Calculated properties

- EuFeO3 [Pnma], (100) surface, 5.3 Å film: DFT-HSE06 (remark: not the ground state; doubtful: the cells may be in different spin or electronic states, so their differences needn't come from the stated change) computed energy gap 0.74 eV [measured: EuFeO3 (Pnma): band gap 2.39 eV (nanostructure, diffuse reflectance)]
- La₃Au₂Si₄ [C2/m, no. 12], (110) face, 7.9 Å thick: DFT-HSE06 computed energy gap 0.00 eV